Computed values

| Compound | Space group | Case | Theory | Remark | Result | observed |
|---|---|---|---|---|---|---|
| Cd2SnSiO6 | No. 146 | point defect Sb(Sn), 1 out of 4 | DFT (PBEsol) | - | calculated largest eigenvalue gap in the neighborhood of the Fermi level 1.428 eV; calculated ε(lowest unoccupied) − ε(highest occupied) 0.000 eV | - |
| InGa5Al2N8 | No. 8 | - | hybrid DFT (HSE06) | - | calculated largest eigenvalue gap in the neighborhood of the Fermi level 3.071 eV; calculated ε(lowest unoccupied) − ε(highest occupied) 3.071 eV | - |
| Al5P3Sb2 | No. 44 | - | mBEEF | - | calculated largest eigenvalue gap in the neighborhood of the Fermi level 1.264 eV; calculated ε(lowest unoccupied) − ε(highest occupied) 1.264 eV | - |
| Cu2InAlO4 | Imm2 | Zn substituting for In, 1 in 4 | PBE0-1/3 | doubtful: the cell isn't fully relaxed | calculated largest eigenvalue gap in the neighborhood of the Fermi level 1.664 eV; net spin magnetic moment per cell 1 μ_B; largest single-site spin moment (m_max) 0.601 μ_B | - |
| Cs2NaTlF6 | No. 225 | point defect O(F), O doping level: 16.7% | SCAN | - | calculated largest eigenvalue gap in the neighborhood of the Fermi level 3.385 eV; calculated ε(lowest unoccupied) − ε(highest occupied) 0.000 eV | - |
| CdHg3SeTe3 | No. 38 | neutral point defect V(Se), 32 atoms/cell | hybrid DFT (HSE06) | - | calculated largest eigenvalue gap in the neighborhood of the Fermi level 0.728 eV; calculated ε(lowest unoccupied) − ε(highest occupied) 0.728 eV | - |
| Al4GaB7P12 | No. 156 | far configuration | SCAN+rVV10 | - | calculated largest eigenvalue gap in the neighborhood of the Fermi level 0.410 eV; calculated ε(lowest unoccupied) − ε(highest occupied) 0.410 eV | - |
| NaVO2F2 | P21 | Ta substituting for V, 1 in 4 | r²SCAN+D3(BJ)-ATM | - | calculated largest eigenvalue gap in the neighborhood of the Fermi level 2.637 eV; calculated ε(lowest unoccupied) − ε(highest occupied) 2.637 eV | - |
| In8SeS7 | No. 6 | point defect Cl(S) (site 4 of 7), 1 out of 14 | hybrid DFT (HSE06) | - | calculated largest eigenvalue gap in the neighborhood of the Fermi level 1.435 eV; calculated ε(lowest unoccupied) − ε(highest occupied) 0.000 eV | - |
| InAl5As5Sb | No. 6 | point defect S(As) (site 2 of 5), 1 out of 20 | hybrid DFT (HSE06) | - | calculated largest eigenvalue gap in the neighborhood of the Fermi level 1.416 eV; calculated ε(lowest unoccupied) − ε(highest occupied) 0.000 eV | - |
| tetradymite-type Sb2SeTe2 | No. 166 | point defect Si(Te), 1 out of 14 | LAK | - | calculated largest eigenvalue gap in the neighborhood of the Fermi level 0.245 eV | undoped Sb2SeTe2 (R-3m): band gap 0.34 eV (296 K, optical transmission) |
| Pb8S3Se3Te2 | No. 6 | neutral point defect V(Pb) (site 3 of 8), 32 atoms/cell | hybrid DFT (HSE06) | doubtful: the cells may differ in a second way, such as a distortion that only some of them made, so their differences needn't come from the stated change | calculated largest eigenvalue gap in the neighborhood of the Fermi level 0.972 eV; calculated ε(lowest unoccupied) − ε(highest occupied) 0.000 eV | - |
| rhombohedral molybdenum(IV) sulfide | - | point defect Y(Mo), 1 out of 12 | HSE06+D3(BJ) | - | calculated largest eigenvalue gap in the neighborhood of the Fermi level 0.549 eV; calculated ε(lowest unoccupied) − ε(highest occupied) 0.000 eV | - |
| ilmenite-type zinc metasilicate | No. 148 | point defect Cr(Si), 1 out of 8 | HSE12s | doubtful | calculated largest eigenvalue gap in the neighborhood of the Fermi level 2.987 eV | - |
| Rb2TaSCl5 | I4mm | neutral Ta vacancy, 36-atom cell | DFT (PBEsol) | doubtful | calculated largest eigenvalue gap in the neighborhood of the Fermi level 0.915 eV | - |
| Sr2FeO3F | No. 107 | neutral point defect V(O) (next to 1 Fe), 28 atoms/cell | HSEsol | doubtful | calculated largest eigenvalue gap in the neighborhood of the Fermi level 1.253 eV | - |
| silver orthoarsenate | No. 161 | point defect Au(Ag), 1 out of 12 | vdW-DF-cx | - | calculated largest eigenvalue gap in the neighborhood of the Fermi level 0.210 eV; calculated ε(lowest unoccupied) − ε(highest occupied) 0.210 eV | undoped Ag3AsO4 (P-43n): band gap 1.6 eV (powder) |
| Pb3Zr2TiO9 | No. 156 | neutral point defect V(O) (next to 1 Ti), 30 atoms/cell | SCAN0 | doubtful | calculated largest eigenvalue gap in the neighborhood of the Fermi level 2.225 eV | - |
| Ge2BiSbSe5 | Cm | neutral Bi-on-Ge antisite (site 1 of 2), 36-atom cell | hybrid DFT (HSE06) | - | calculated largest eigenvalue gap in the neighborhood of the Fermi level 0.398 eV; calculated ε(lowest unoccupied) − ε(highest occupied) 0.000 eV | - |
| scheelite-type BaWO4 | I41/a | Hf substituting for W, 1 in 8 | DFT (r2SCAN) | - | calculated largest eigenvalue gap in the neighborhood of the Fermi level 4.321 eV; calculated ε(lowest unoccupied) − ε(highest occupied) 0.000 eV | - |
| magnesium indate | No. 74 | point defect Pb(In) (6-fold site), 1 out of 8 | hybrid DFT (HSE06) | - | calculated largest eigenvalue gap in the neighborhood of the Fermi level 1.953 eV; calculated ε(lowest unoccupied) − ε(highest occupied) 0.000 eV | - |
| FeSeS | No. 14 | neutral point defect S(i), 24 atoms/cell | hybrid DFT (HSE06) | - | calculated largest eigenvalue gap in the neighborhood of the Fermi level 1.519 eV; calculated ε(lowest unoccupied) − ε(highest occupied) 1.519 eV | - |
| LiBaBO3 | No. 14 | point defect Mn(Li), 1 out of 4 | DFT (PBEsol) | doubtful | calculated largest eigenvalue gap in the neighborhood of the Fermi level 1.173 eV | - |
| NiMn2O4 | Imma | - | B3PW91 | - | calculated largest eigenvalue gap in the neighborhood of the Fermi level 1.633 eV; calculated ε(lowest unoccupied) − ε(highest occupied) 1.633 eV; largest single-site spin moment (m_max) 4.396 μ_B | - |